[hybrid DFT (HSE06)] indium antimonide (I41/amd) (remark: doubtful: it relaxed to a cell whose proportions differ from the given one's by over 8%): theoretical bandgap = 0.00 eV; vs observed: InSb (sphalerite, F-43m): band gap 0.18 eV (at Γ)
[DFT (r2SCAN)] copper aluminum disulfide (P63/mmc), -1.2% strain applied along the [11-20] axis: unit cell dimension a = 3.535 Å, c = 13.68 Å, crystal density = 3.496 g/cm³, mean nearest-neighbour (NN) spacing = 2.199 Å, shortest bond length from S to its first coordination sphere = 2.132 Å, largest S–ligand distance in the first coordination shell = 2.132 Å; vs observed: unstrained CuAlS2 (chalcopyrite, I-42d): density 3.47 g/cm³
[DFT (r2SCAN)] AgPbTeF (P4/nmm), external pressure of 6 GPa: unit cell dimension a = 4.189 Å, c = 9.458 Å, crystal density = 9.239 g/cm³, mean nearest-neighbour (NN) spacing = 2.687 Å, shortest bond length from F to its first coordination sphere = 2.524 Å, largest F–ligand distance in the first coordination shell = 2.524 Å
[PBEsol on HSE06 bands+SOC] Si2CGe (I-42d): direction-averaged μe at 300 K = 1935 cm² V⁻¹ s⁻¹, electron mobility (⊥ c, 300 K) = 2726 cm² V⁻¹ s⁻¹, μe along c at 300 K = 353.7 cm² V⁻¹ s⁻¹, mean electron mobility in the plane of strain at 300 K = 2726 cm² V⁻¹ s⁻¹, electron mobility μ⊥ (perpendicular to the strained plane, T = 300 K) = 353.7 cm² V⁻¹ s⁻¹, directionally averaged hole mobility at 300 K = 69.35 cm² V⁻¹ s⁻¹
[PBEsol+D3(BJ)] NaRbBi2Se4 (C2): enthalpy of formation = -0.65 eV atom⁻¹
[DFT-PBEsol] CuZnGa (P-62m): B0 = 105 GPa
[PET-OMat-S+D3(BJ) (machine-learned potential)] Ga2Te2BrI (Cm), lattice fixed to that of Al2Te2BrI (remark: without LO-TO splitting): ω_max(Γ) = 274 cm^-1
[hybrid DFT (HSE06)] Cd4MgSeTe4 (R3m): crystal density = 5.239 g/cm³, mean nearest-neighbour (NN) spacing = 2.774 Å, unit cell dimension a = 4.569 Å, c = 55.92 Å, Mg-site bond length averaged over the 4 nearest neighbours = 2.794 Å
[DFT (r2SCAN)] SrBaPCl (P3m1): crystal density = 3.312 g/cm³, mean nearest-neighbour (NN) spacing = 3.101 Å, unit cell dimension a = 4.566 Å, c = 8.093 Å, Ba-site bond length averaged over the 4 nearest neighbours = 3.102 Å
[DFT-PBEsol] LiHfCu4 (F-43m) (remark: without LO-TO splitting): ω_max(Γ) = 366 cm^-1
[PET-OMat-S (machine-learned potential)] Mg5Hg2S6Se (Imm2): isotropic shear modulus μ (Hill approximation) = 17.34 GPa, VRH Young's modulus = 46.74 GPa, Hill-averaged Poisson ratio = 0.348, isotropic aggregate VP = 4.413 km s⁻¹, polycrystalline shear wave velocity = 2.131 km s⁻¹, Debye temperature from elastic wave velocities = 245.0 K
[DFT-PBEsol] ZrTiNSe (R3m): mean atomic volume = 14.1 Å³ per atom
[DFT (r2SCAN)] Ba4MgZn3Al2 (Cm): mean density of states in a window of roughly ±0.4 eV centred on EF = 0.633 states/eV per atom, highest Γ-point phonon frequency of the simulation cell = 295.7 cm^-1, Ba2Zn2Al–Ba2Mg2Al mixing energy (Immm endmembers as reference) = 6.133 meV per atom
[PET-MAD-S 1.6+D3(BJ) (machine-learned potential)] CaSO4 (Pmn21): mean atomic volume = 12.6 Å³ per atom; vs observed: CaSO4 (Cmcm): volume 12.72 Å³/atom (diffraction)
[PET-OMat-S+D3(BJ) (machine-learned potential)] Ga2NP (P3m1): mean atomic volume = 15.6 Å³ per atom
[r²SCAN+rVV10] SrCaGe2TeS3 (Pm): enthalpy of formation = -1.19 eV atom⁻¹
[DFT-PBEsol] Ti2CuAl (P4/mmm): enthalpy of formation = -0.25 eV atom⁻¹
[DFT (LDA)] AgCd2AlTe4 (I-42m), +1.5% equibiaxial strain in (001): theoretical lowest direct bandgap = 0.803 eV
[GW (G0W0 from HSE06)] Sr4O2SBr2 (C2/m): theoretical lowest direct bandgap = 4.280 eV
[HISS] PbSc2RuO6 (R3): magnetic moment = 0.20 μB/atom
[LAK] Ca2AuN (R-3m) (remark: doubtful: it includes the strain energy of another functional's geometry): enthalpy of formation = -0.96 eV atom⁻¹
[CAM-B3LYP] Cd2AsI (I-42d), at 3 GPa: mean atomic volume = 32.0 Å³ per atom
[HSE12] L12 FePt3 (Pm-3m) (remark: not the ground state): mean atomic volume = 14.7 Å³ per atom; vs observed: volume 14.42 Å³/atom (diffraction)
[PBE0+SOC] Al3B2P5 (R3m): theoretical bandgap = 2.29 eV